DFT results

Zr$_{2}$N$_{2}$O (space group P2$_{1}$/m), -1.5% biaxial strain in the (001) plane
functional: PBE
remark: without LO-TO splitting
top zone-centre optical mode: 663 cm⁻¹

ordered MgS$_{0.5}$Te$_{0.5}$ (space group P3m1)
functional: r2SCAN
volume: 27.8 A^3/atom

Janus SnSSe
functional: optB88-vdW
volume: 25.5 A^3/atom

aluminium nitride (space group Fm-3m)
functional: LAK
calculated minimum direct band gap: 6.942 eV
experiment: AlN (F-43m): smallest direct gap = 5.93 eV (film, spectroscopic ellipsometry)

14H-carborundum
functional: PBE+D3(BJ)
calculated minimum direct band gap: 2.943 eV
experiment: SiC (cubic, F-43m): smallest direct gap = 6.0 eV (300 K)

L12 Fe$_{3}$Ni (space group Pm-3m), -1% uniaxial strain along [001]
functional: PBEsol
density: 8.936 g/cm^3
mean nearest-neighbour distance: 2.453 Å
distance from nickel to the closest atom in its first coordination shell: 2.453 Å
longest Ni bond length in the first coordination shell: 2.470 Å
strain averaged over the two transverse directions: 0.396 %

Ba$_{2}$SrSn$_{3}$O$_{9}$ (space group P-3m1)
functional: PBE
remark: doubtful
hole eff. mass (directional harmonic avg.): 1.008 m₀

silver monochloride (space group F-43m)
functional: PBE
remark: doubtful
direction-averaged optical dielectric constant: 3.766
experiment: AgCl (Fm-3m): electronic permittivity = 4 (table mostly at 300 K)

TiVN2 (space group Pmm2)
functional: r2SCAN
density: 5.757 g/cm^3
mean nearest-neighbour distance: 2.082 Å
lattice parameter a: 2.663 Å
b lattice parameter: 2.817 Å
cell length c: 4.877 Å
average of the 6 shortest interatomic distances from the Ti site: 2.117 Å

Mo$_{3}$Se$_{5}$S, atomically thin sheet, -0.75% biaxial strain in its plane
functional: PBE
remark: doubtful
ionization energy: 5.48 eV

LiAgCO3 (space group P1), P1 order with 50% unlike pairs
functional: PBEsol
volume: 11.7 A^3/atom

Ag$_{2}$Cd (space group I4/mmm), -0.75% biaxial strain in the (001) plane
functional: PBEsol
frequency of the lowest Γ-point optical mode (negative values denote imaginary frequencies): 128.4 cm⁻¹

V2Fe21P6 (space group Fm-3m)
functional: PBE
volume: 11.6 A^3/atom

TaNb$_{3}$Si$_{2}$C$_{6}$ (space group P3m1)
functional: PBE
volume: 13.0 A^3/atom

stannite copper cobalt germanium sulfide
functional: PET-OMat-S (machine-learned potential)
remark: not the ground state
volume: 18.5 A^3/atom
experiment: volume = 18.35 Å³/atom (diffraction)

Mo2Pt4NiSi5 (space group Pm), -1% uniaxial strain along [001]
functional: PBEsol
D(E) averaged from about 0.4 eV below to about 0.4 eV above E$_{F}$: 0.471 states/eV per atom
strain-induced change in total energy: 0.953 meV atom⁻¹
uniaxial stress (+ tensile, − compressive): -1.903 GPa